Simulation summary

BaPbSn2O6 (Amm2) / GGA-PBEsol / lattice parameter a: 8.205 angstrom / b lattice parameter: 5.802 angstrom / c lattice constant: 5.839 angstrom / ρ$_{calc}$: 8.099 g/cc / average nearest-neighbor distance ⟨d$_{NN}$⟩: 2.162 angstrom
ZrWGe4 (P2) / GGA-PBE / lattice parameter a: 6.871 angstrom / b lattice parameter: 5.026 angstrom / c lattice constant: 8.723 angstrom / ρ$_{calc}$: 9.353 g/cc / average nearest-neighbor distance ⟨d$_{NN}$⟩: 2.673 angstrom / lattice parameter β (conventional cell): 90.21 °
orthorhombic zirconium diphosphide (ZrP$_2$) (Pnma) / GGA-PBEsol / lattice parameter a: 6.420 angstrom / b lattice parameter: 3.481 angstrom / c lattice constant: 8.728 angstrom / ρ$_{calc}$: 5.217 g/cc / average nearest-neighbor distance ⟨d$_{NN}$⟩: 2.580 angstrom / minimum distance from P to its nearest neighbors: 2.363 angstrom [measured: a = 6.505, b = 3.517, c = 8.757 Å (diffraction, on the paper's own axes), density = 5.098 g/cm³ (X-ray)]
orthorhombic WSnS$_2$Te$_2$ (Imm2) / GGA-PBEsol / lattice parameter a: 7.019 angstrom / b lattice parameter: 8.298 angstrom / c lattice constant: 11.37 angstrom / ρ$_{calc}$: 6.236 g/cc / average nearest-neighbor distance ⟨d$_{NN}$⟩: 2.553 angstrom / minimum distance from Sn to its nearest neighbors: 2.625 angstrom